Benchmark for Sc2Ir6B (Fm-3m)

Lattice constant a. Calculations give 8.011 Å with r2SCAN meta-GGA. Measurements give 7.965 Å (ordered double perovskite boride (boron-vacancy ordered, K2PtCl6-type arrangement), X-ray diffraction) and 7.965 Å (298 K).